| Crystal | Space group | Theory | Result | experiment |
|---|---|---|---|---|
| Nb3VO8 | Immm | DFT (r2SCAN) | theoretical density 5.504 g/cm³; ⟨dNN⟩ 2.000 Å; cell parameter a 6.065 Å; unit-cell edge length b 6.727 Å; c-axis length 6.768 Å; Nb–neighbour distance averaged over the 6 closest atoms 2.026 Å | - |
| AgGaSeS | I212121 | DFT (PBEsol) | theoretical density 5.326 g/cm³; ⟨dNN⟩ 2.377 Å; cell parameter a 5.675 Å; unit-cell edge length b 5.872 Å; c-axis length 10.80 Å; S–neighbour distance averaged over the 4 closest atoms 2.399 Å | - |
| ordered In0.5Al0.5Te | P-6m2 | r2SCAN+D3(BJ) | theoretical density 4.902 g/cm³; ⟨dNN⟩ 2.712 Å; cell parameter a 4.189 Å; c-axis length 17.70 Å; Al–neighbour distance averaged over the 4 closest atoms 2.666 Å | - |
| Al3InPAs2Sb | Pmm2 | DFT (PBE) | theoretical density 4.012 g/cm³; ⟨dNN⟩ 2.479 Å; cell parameter a 4.184 Å; unit-cell edge length b 8.343 Å; c-axis length 5.907 Å; In–neighbour distance averaged over the 4 closest atoms 2.633 Å | - |
| Tl2Ga2TeSe3 | Fmm2 | DFT (PBEsol) | theoretical density 7.159 g/cm³; ⟨dNN⟩ 2.667 Å; cell parameter a 6.478 Å; unit-cell edge length b 11.54 Å; c-axis length 11.33 Å; Te–neighbour distance averaged over the 2 closest atoms 2.636 Å | - |
| Ge2N2O | Cmc21 | DFT (PBEsol) | theoretical density 4.535 g/cm³; ⟨dNN⟩ 1.792 Å; cell parameter a 9.344 Å; unit-cell edge length b 5.785 Å; c-axis length 5.128 Å; Ge–neighbour distance averaged over the 4 closest atoms 1.818 Å | a = 9.312, b = 5.755, c = 5.105 Å (time-of-flight neutron diffraction, on the paper's own axes) |
| Hf4SiGe3O16 | P-43m | DFT (PBE) | theoretical density 3.355 g/cm³; ⟨dNN⟩ 1.756 Å; cell parameter a 8.443 Å; Si–neighbour distance averaged over the 4 closest atoms 1.638 Å; Ge–neighbour distance averaged over the 4 closest atoms 1.749 Å | - |
| KLiTaNbO6 | R3 | DFT (r2SCAN) | theoretical density 5.583 g/cm³; ⟨dNN⟩ 1.995 Å; cell parameter a 5.543 Å; c-axis length 13.95 Å; Ta–neighbour distance averaged over the 6 closest atoms 2.003 Å; Nb–neighbour distance averaged over the 6 closest atoms 2.000 Å | - |